Crystal & Symmetry & System & Functional & Remark & Result & lab value \\
\hline
SnGeBi4Te8 & - & two-dimensional structure & HSE06@PBE & - & electron affinity 4.17 eV & - \\
bromargyrite (AgBr) & - & - & PBEsol & - & Poisson's ratio (Hill average) 0.407; longitudinal speed of sound in a polycrystal 3.125 km/s; transverse speed of sound in a polycrystal 1.240 km/s; elastic Debye temperature 147.2 K & Poisson's ratio = 0.401 (isotropic-solid value), longitudinal speed of sound = 2.9 km/s, Debye temperature = 140 K (calorimetric) \\
V2Cl & C222 & - & revPBE & - & density of states within about 0.2 eV of the Fermi level 1.008 states/eV per atom; mean Fermi velocity 2.313 10⁵ m/s & - \\
Cr2HfCN2 & I4/mmm, no. 139 & - & PBEsol & not the ground state & volume 9.9 Å³ per atom & - \\
intermetallic TiNbCo4 & Pmma, no. 51 & - & LDA & - & density of states within about 0.4 eV of the Fermi level 1.445 states/eV per atom; largest spin moment on one atom 0.000 μB & - \\
VFeC (vanadium iron carbide) & P3m1, no. 156 & under uniaxial strain of -0.8% in the [0001] direction & revPBE & - & volume 10.3 Å³ per atom & - \\
B2 ScRu & Pm-3m & - & PBEsol & - & volume 15.9 Å³ per atom & volume = 16.43 Å³/atom (diffraction) \\
Ca2HfZrO6 (calcium hafnium zirconium oxide) & P4/mmm, no. 123 & - & SCAN & doubtful & hole mass (harmonic mean over directions) 1.295 m_e & - \\
Nb5Cu4Si4 (niobium copper silicide) & I4/m, no. 87 & +0.5% isotropic strain within the (001) plane & PBE & - & density of states within about 0.4 eV of the Fermi level 0.354 states/eV per atom; energy relative to the unstrained cell 0.617 meV/atom; mean in-plane stress, positive in tension 1.492 GPa & - \\
HgSe2 (mercury selenide) & Pa-3, no. 205 & in the unit cell of HgS2 & MACE-MPA-0 (machine-learned potential) & - & lowest optical phonon at the zone centre (negative if imaginary) -31.71 cm⁻¹ & - \\
GaAlSb2 (gallium aluminum antimonide) & R3m, no. 160 & -1.2% isotropic strain within the (0001) plane & PET-OMAD-S (machine-learned potential) & - & volume 28.3 Å³ per atom & - \\
Zr2Ti2VN5 (zirconium titanium vanadium nitride) & R-3m, no. 166 & +1.6% isotropic strain within the (0001) plane & SevenNet-0 (machine-learned potential) & - & energy relative to the unstrained cell 4.826 meV/atom; mean in-plane stress, positive in tension 4.539 GPa & - \\
NaLi2F3 (sodium lithium fluoride) & I4/mmm, no. 139 & under uniaxial strain of -2% in the [001] direction & PBE & - & lattice constant a 3.113 Å; lattice constant c 12.50 Å; density 2.574 g/cm³; mean distance to the nearest neighbour 1.990 Å; shortest distance from Na to its first shell of neighbours 2.200 Å; longest distance from Na to its first shell of neighbours 2.201 Å & - \\
MgZn5O6 (magnesium zinc oxide) & R3, no. 146 & -1.5% isotropic strain within the (10-10) plane & rigid-ion Morse (force field) & - & energy relative to the unstrained cell 2.212 meV/atom; mean in-plane stress, positive in tension -1.906 GPa & - \\
Mo2N (molybdenum nitride) & I41/amd, no. 141 & - & PBEsol & - & density of states within about 0.2 eV of the Fermi level 0.676 states/eV per atom & - \\
ZrTi3O8 (zirconium titanium oxide) & C2/m, no. 12 & +2% isotropic strain within the (001) plane & GFN1-xTB (tight binding) & - & energy relative to the unstrained cell 5.828 meV/atom; mean in-plane stress, positive in tension 4.814 GPa & - \\
TaAs & P-6m2 & - & SCAN & - & volume 17.0 Å³ per atom & - \\
B3 AlP & - & sheared by +2.25% between the [110] and [001] axes & r2SCAN & - & energy relative to the unstrained cell 2.170 meV/atom; shear stress 1.503 GPa & - \\
monoclinic NaOH & - & under uniaxial strain of +1.5% in the [010] direction & PBEsol & without LO-TO splitting & top optical phonon 3757 cm⁻¹ & - \\
TiSiO4 & Cmmm, no. 65 & - & PBE & - & volume 9.3 Å³ per atom & - \\
Sn3N4 (tin nitride) & I-43d, no. 220 & - & LDA & without LO-TO splitting & top optical phonon 734 cm⁻¹ & - \\
SiTeI2 & C2/m, no. 12 & - & PBE & doubtful & density of states within about 0.2 eV of the Fermi level 0.302 states/eV per atom & - \\
NdSe (neodymium selenide) & Fm-3m, no. 225 & in the unit cell of NdTe & LDA (VWN) & doubtful & density of states within about 0.2 eV of the Fermi level 8.506 states/eV per atom & - \\
YSc2AlN4 (yttrium scandium aluminum nitride) & P1, no. 1 & - & PBEsol & - & lattice constant a 5.520 Å; lattice constant b 6.373 Å; lattice constant c 6.407 Å; density 4.717 g/cm³; mean distance to the nearest neighbour 2.121 Å & - \\